Computed values

## tetragonal Li₇P₅ (space group I-42m)
PBEsol, harmonic results
lowest Γ-point optical phonon frequency (PBEsol, negative if imaginary): 153 cm⁻¹
highest zone-centre vibrational frequency in PBEsol neglecting LO–TO splitting: 494 cm⁻¹
lowest cell-doubling zone-boundary phonon frequency from PBEsol (imaginary frequencies given as negative): 89 cm⁻¹
most negative imaginary-mode wavenumber calculated with the PBEsol functional (0 if none): 0 cm⁻¹
PBEsol highest phonon frequency ω_max: 496 cm⁻¹
PBEsol mean phonon frequency ⟨ω⟩: 301 cm⁻¹

## tetragonal Fe₄NiAl₈ (space group I4/mmm)
PBEsol, harmonic results
lowest Γ-point optical phonon frequency (PBEsol, negative if imaginary): 94 cm⁻¹
highest zone-centre vibrational frequency in PBEsol neglecting LO–TO splitting: 463 cm⁻¹
lowest cell-doubling zone-boundary phonon frequency from PBEsol (imaginary frequencies given as negative): 47 cm⁻¹
most negative imaginary-mode wavenumber calculated with the PBEsol functional (0 if none): 0 cm⁻¹
PBEsol highest phonon frequency ω_max: 463 cm⁻¹
PBEsol mean phonon frequency ⟨ω⟩: 281 cm⁻¹

## rhombohedral Li₃Mo₂N₄ (space group R-3m)
PBEsol, harmonic results
lowest Γ-point optical phonon frequency (PBEsol, negative if imaginary): 79 cm⁻¹
highest zone-centre vibrational frequency in PBEsol neglecting LO–TO splitting: 752 cm⁻¹
lowest cell-doubling zone-boundary phonon frequency from PBEsol (imaginary frequencies given as negative): 41 cm⁻¹
most negative imaginary-mode wavenumber calculated with the PBEsol functional (0 if none): 0 cm⁻¹
PBEsol highest phonon frequency ω_max: 752 cm⁻¹
PBEsol mean phonon frequency ⟨ω⟩: 452 cm⁻¹

## Rb2CuRhCl6 (space group Fm-3m)
PBEsol, harmonic results
lowest Γ-point optical phonon frequency (PBEsol, negative if imaginary): 28 cm⁻¹
highest zone-centre vibrational frequency in PBEsol neglecting LO–TO splitting: 310 cm⁻¹
lowest cell-doubling zone-boundary phonon frequency from PBEsol (imaginary frequencies given as negative): 34 cm⁻¹
most negative imaginary-mode wavenumber calculated with the PBEsol functional (0 if none): 0 cm⁻¹
PBEsol highest phonon frequency ω_max: 319 cm⁻¹
PBEsol mean phonon frequency ⟨ω⟩: 129 cm⁻¹

## rhombohedral ScAl(BO₃)₂ (space group R-3)
PBEsol, harmonic results
lowest Γ-point optical phonon frequency (PBEsol, negative if imaginary): 216 cm⁻¹
highest zone-centre vibrational frequency in PBEsol neglecting LO–TO splitting: 1235 cm⁻¹
lowest cell-doubling zone-boundary phonon frequency from PBEsol (imaginary frequencies given as negative): 143 cm⁻¹
most negative imaginary-mode wavenumber calculated with the PBEsol functional (0 if none): 0 cm⁻¹
PBEsol highest phonon frequency ω_max: 1389 cm⁻¹
PBEsol mean phonon frequency ⟨ω⟩: 559 cm⁻¹

## tetragonal UPS (space group P4/nmm)
PBEsol, harmonic results
lowest Γ-point optical phonon frequency (PBEsol, negative if imaginary): 73 cm⁻¹
highest zone-centre vibrational frequency in PBEsol neglecting LO–TO splitting: 348 cm⁻¹
lowest cell-doubling zone-boundary phonon frequency from PBEsol (imaginary frequencies given as negative): 18 cm⁻¹
most negative imaginary-mode wavenumber calculated with the PBEsol functional (0 if none): 0 cm⁻¹
PBEsol highest phonon frequency ω_max: 350 cm⁻¹
PBEsol mean phonon frequency ⟨ω⟩: 203 cm⁻¹

## orthorhombic TcAl₂ (space group Cmcm)
PBEsol, harmonic results
lowest Γ-point optical phonon frequency (PBEsol, negative if imaginary): 154 cm⁻¹
highest zone-centre vibrational frequency in PBEsol neglecting LO–TO splitting: 447 cm⁻¹
lowest cell-doubling zone-boundary phonon frequency from PBEsol (imaginary frequencies given as negative): -56 cm⁻¹
most negative imaginary-mode wavenumber calculated with the PBEsol functional (0 if none): -56 cm⁻¹
PBEsol highest phonon frequency ω_max: 471 cm⁻¹

## BiGaO3 (space group Cm)
PBEsol, harmonic results
lowest Γ-point optical phonon frequency (PBEsol, negative if imaginary): 73 cm⁻¹
highest zone-centre vibrational frequency in PBEsol neglecting LO–TO splitting: 631 cm⁻¹
lowest cell-doubling zone-boundary phonon frequency from PBEsol (imaginary frequencies given as negative): 2 cm⁻¹
most negative imaginary-mode wavenumber calculated with the PBEsol functional (0 if none): 0 cm⁻¹
PBEsol highest phonon frequency ω_max: 702 cm⁻¹
PBEsol mean phonon frequency ⟨ω⟩: 307 cm⁻¹

## tetragonal CsMg₄P₃ (space group P4/mmm), element: Cs
PBEsol, harmonic results
lowest Γ-point optical phonon frequency (PBEsol, negative if imaginary): 41 cm⁻¹
highest zone-centre vibrational frequency in PBEsol neglecting LO–TO splitting: 355 cm⁻¹
lowest cell-doubling zone-boundary phonon frequency from PBEsol (imaginary frequencies given as negative): 28 cm⁻¹
most negative imaginary-mode wavenumber calculated with the PBEsol functional (0 if none): 0 cm⁻¹
PBEsol highest phonon frequency ω_max: 400 cm⁻¹
PBEsol mean phonon frequency ⟨ω⟩: 210 cm⁻¹

## FrMo3O8 (space group P-3m1)
PBEsol, harmonic results
lowest Γ-point optical phonon frequency (PBEsol, negative if imaginary): 37 cm⁻¹
highest zone-centre vibrational frequency in PBEsol neglecting LO–TO splitting: 925 cm⁻¹
lowest cell-doubling zone-boundary phonon frequency from PBEsol (imaginary frequencies given as negative): 29 cm⁻¹
most negative imaginary-mode wavenumber calculated with the PBEsol functional (0 if none): 0 cm⁻¹
PBEsol highest phonon frequency ω_max: 925 cm⁻¹
PBEsol mean phonon frequency ⟨ω⟩: 338 cm⁻¹

## trigonal CsLuCd₂Te₄ (space group P3m1)
PBEsol, harmonic results
lowest Γ-point optical phonon frequency (PBEsol, negative if imaginary): 21 cm⁻¹
highest zone-centre vibrational frequency in PBEsol neglecting LO–TO splitting: 163 cm⁻¹
lowest cell-doubling zone-boundary phonon frequency from PBEsol (imaginary frequencies given as negative): 13 cm⁻¹
most negative imaginary-mode wavenumber calculated with the PBEsol functional (0 if none): 0 cm⁻¹
PBEsol highest phonon frequency ω_max: 169 cm⁻¹
PBEsol mean phonon frequency ⟨ω⟩: 91 cm⁻¹

## BaMg2F6 (space group P63/mcm)
PBEsol, harmonic results
lowest Γ-point optical phonon frequency (PBEsol, negative if imaginary): 73 cm⁻¹
highest zone-centre vibrational frequency in PBEsol neglecting LO–TO splitting: 557 cm⁻¹
lowest cell-doubling zone-boundary phonon frequency from PBEsol (imaginary frequencies given as negative): 27 cm⁻¹
most negative imaginary-mode wavenumber calculated with the PBEsol functional (0 if none): 0 cm⁻¹
PBEsol highest phonon frequency ω_max: 559 cm⁻¹
PBEsol mean phonon frequency ⟨ω⟩: 268 cm⁻¹

## hexagonal KNa₂Be₃Sb₃ (space group P-62m), element: Na
PBEsol, harmonic results
lowest Γ-point optical phonon frequency (PBEsol, negative if imaginary): 49 cm⁻¹
highest zone-centre vibrational frequency in PBEsol neglecting LO–TO splitting: 535 cm⁻¹
lowest cell-doubling zone-boundary phonon frequency from PBEsol (imaginary frequencies given as negative): 23 cm⁻¹
most negative imaginary-mode wavenumber calculated with the PBEsol functional (0 if none): 0 cm⁻¹
PBEsol highest phonon frequency ω_max: 560 cm⁻¹
PBEsol mean phonon frequency ⟨ω⟩: 214 cm⁻¹

## tetragonal Cs₂BaI₄ (space group I-42d)
PBEsol, harmonic results
lowest Γ-point optical phonon frequency (PBEsol, negative if imaginary): 29 cm⁻¹
highest zone-centre vibrational frequency in PBEsol neglecting LO–TO splitting: 88 cm⁻¹
lowest cell-doubling zone-boundary phonon frequency from PBEsol (imaginary frequencies given as negative): 16 cm⁻¹
most negative imaginary-mode wavenumber calculated with the PBEsol functional (0 if none): 0 cm⁻¹
PBEsol highest phonon frequency ω_max: 110 cm⁻¹
PBEsol mean phonon frequency ⟨ω⟩: 57 cm⁻¹

## hexagonal RbLu₂ScO₅ (space group P-6m2)
PBEsol, harmonic results
lowest Γ-point optical phonon frequency (PBEsol, negative if imaginary): 52 cm⁻¹
highest zone-centre vibrational frequency in PBEsol neglecting LO–TO splitting: 616 cm⁻¹
lowest cell-doubling zone-boundary phonon frequency from PBEsol (imaginary frequencies given as negative): 26 cm⁻¹
most negative imaginary-mode wavenumber calculated with the PBEsol functional (0 if none): 0 cm⁻¹
PBEsol highest phonon frequency ω_max: 704 cm⁻¹
PBEsol mean phonon frequency ⟨ω⟩: 291 cm⁻¹

## tetragonal Cs₂AuI₇ (space group I4/mmm), element: Cs
PBEsol, harmonic results
lowest Γ-point optical phonon frequency (PBEsol, negative if imaginary): 8 cm⁻¹
highest zone-centre vibrational frequency in PBEsol neglecting LO–TO splitting: 184 cm⁻¹
lowest cell-doubling zone-boundary phonon frequency from PBEsol (imaginary frequencies given as negative): 6 cm⁻¹
most negative imaginary-mode wavenumber calculated with the PBEsol functional (0 if none): 0 cm⁻¹
PBEsol highest phonon frequency ω_max: 184 cm⁻¹
PBEsol mean phonon frequency ⟨ω⟩: 61 cm⁻¹

## rhombohedral Ba₃Er₄O₉ (space group R3)
PBEsol, harmonic results
lowest Γ-point optical phonon frequency (PBEsol, negative if imaginary): 35 cm⁻¹
highest zone-centre vibrational frequency in PBEsol neglecting LO–TO splitting: 667 cm⁻¹
lowest cell-doubling zone-boundary phonon frequency from PBEsol (imaginary frequencies given as negative): 22 cm⁻¹
most negative imaginary-mode wavenumber calculated with the PBEsol functional (0 if none): 0 cm⁻¹
PBEsol highest phonon frequency ω_max: 667 cm⁻¹
PBEsol mean phonon frequency ⟨ω⟩: 253 cm⁻¹

## orthorhombic uranyl oxide (space group Cmmm)
PBEsol, harmonic results
lowest Γ-point optical phonon frequency (PBEsol, negative if imaginary): 77 cm⁻¹
highest zone-centre vibrational frequency in PBEsol neglecting LO–TO splitting: 746 cm⁻¹
lowest cell-doubling zone-boundary phonon frequency from PBEsol (imaginary frequencies given as negative): -231 cm⁻¹
most negative imaginary-mode wavenumber calculated with the PBEsol functional (0 if none): -231 cm⁻¹
PBEsol highest phonon frequency ω_max: 827 cm⁻¹

## cubic Pb₂MgTeO₆, element: Pb
PBEsol, harmonic results
lowest Γ-point optical phonon frequency (PBEsol, negative if imaginary): -117 cm⁻¹
highest zone-centre vibrational frequency in PBEsol neglecting LO–TO splitting: 753 cm⁻¹
lowest cell-doubling zone-boundary phonon frequency from PBEsol (imaginary frequencies given as negative): -101 cm⁻¹
most negative imaginary-mode wavenumber calculated with the PBEsol functional (0 if none): -117 cm⁻¹
PBEsol highest phonon frequency ω_max: 753 cm⁻¹
ω_tilt of the octahedra (PBEsol, negative if imaginary): -117 cm⁻¹
experiment: highest zone-centre phonon = 761 cm⁻¹ (powder, Raman)

## monoclinic CaNb₂N₄ (space group P2/c), element: N
PBEsol, harmonic results
lowest Γ-point optical phonon frequency (PBEsol, negative if imaginary): 40 cm⁻¹
highest zone-centre vibrational frequency in PBEsol neglecting LO–TO splitting: 747 cm⁻¹
lowest cell-doubling zone-boundary phonon frequency from PBEsol (imaginary frequencies given as negative): -49 cm⁻¹
most negative imaginary-mode wavenumber calculated with the PBEsol functional (0 if none): -49 cm⁻¹
PBEsol highest phonon frequency ω_max: 768 cm⁻¹

## hexagonal strontium metaantimonate (space group P6₃/mcm)
PBEsol, harmonic results
lowest Γ-point optical phonon frequency (PBEsol, negative if imaginary): 52 cm⁻¹
highest zone-centre vibrational frequency in PBEsol neglecting LO–TO splitting: 665 cm⁻¹
lowest cell-doubling zone-boundary phonon frequency from PBEsol (imaginary frequencies given as negative): 34 cm⁻¹
most negative imaginary-mode wavenumber calculated with the PBEsol functional (0 if none): 0 cm⁻¹
PBEsol highest phonon frequency ω_max: 667 cm⁻¹
PBEsol mean phonon frequency ⟨ω⟩: 363 cm⁻¹

## trigonal Na₃Al(BO₃)₂ (space group P-3m1)
PBEsol, harmonic results
lowest Γ-point optical phonon frequency (PBEsol, negative if imaginary): -129 cm⁻¹
highest zone-centre vibrational frequency in PBEsol neglecting LO–TO splitting: 1263 cm⁻¹
lowest cell-doubling zone-boundary phonon frequency from PBEsol (imaginary frequencies given as negative): -125 cm⁻¹
most negative imaginary-mode wavenumber calculated with the PBEsol functional (0 if none): -129 cm⁻¹
PBEsol highest phonon frequency ω_max: 1405 cm⁻¹

## orthorhombic BaSrHf₂O₆ (space group Imm2)
PBEsol, harmonic results
lowest Γ-point optical phonon frequency (PBEsol, negative if imaginary): 14 cm⁻¹
highest zone-centre vibrational frequency in PBEsol neglecting LO–TO splitting: 804 cm⁻¹
lowest cell-doubling zone-boundary phonon frequency from PBEsol (imaginary frequencies given as negative): -29 cm⁻¹
most negative imaginary-mode wavenumber calculated with the PBEsol functional (0 if none): -29 cm⁻¹
PBEsol highest phonon frequency ω_max: 805 cm⁻¹

## tetragonal LuAgOSe (space group P4/nmm)
PBEsol, harmonic results
lowest Γ-point optical phonon frequency (PBEsol, negative if imaginary): 27 cm⁻¹
highest zone-centre vibrational frequency in PBEsol neglecting LO–TO splitting: 522 cm⁻¹
lowest cell-doubling zone-boundary phonon frequency from PBEsol (imaginary frequencies given as negative): -37 cm⁻¹
most negative imaginary-mode wavenumber calculated with the PBEsol functional (0 if none): -37 cm⁻¹
PBEsol highest phonon frequency ω_max: 586 cm⁻¹